Computed values

compound; symmetry; case; functional; remark; result; observed
trigonal FeAlGaF9; P3m1, No. 156; -; PET-OMat-S (machine-learned potential); -; "shear modulus (VRH average) 53.34 GPa; VRH Young's modulus 137.4 GPa; highest zone-center phonon frequency of the computed cell 683.0 cm⁻¹"; -
rock-salt ScN; Fm-3m; (001) surface, 15.7 Å film; DFT-PBE; -; vacuum work function 3.6 eV; -
tetragonal MgZnF4; I4_1md, No. 109; -; vdW-DF-cx; -; m_e* 0.50 m_0; -
TiPtSiGe; Pmc21; -; DFT-PBE; -; volume 16 Å3/atom; -
chalcopyrite CuGaSe2; I-42d, No. 122; Cd_Ga, substitution level 1/8; DFT-PBE; doubtful: it includes the strain energy of another functional's geometry; substitution energy 0.6 eV; -
Y2ClF; R3m; (11-20) surface, 5.5 Å film; DFT (LDA); -; EA 2.2 eV; -
trigonal Ti2TaW3 (11-20); P3m1, No. 156; 4.5-Å-thick slab; DFT (LDA); -; vacuum work function 4.4 eV; -
zincblende InAs; -; -; LAK; -; computed lowest direct band-gap energy E_dir 0.595 eV; band gap 0.36 eV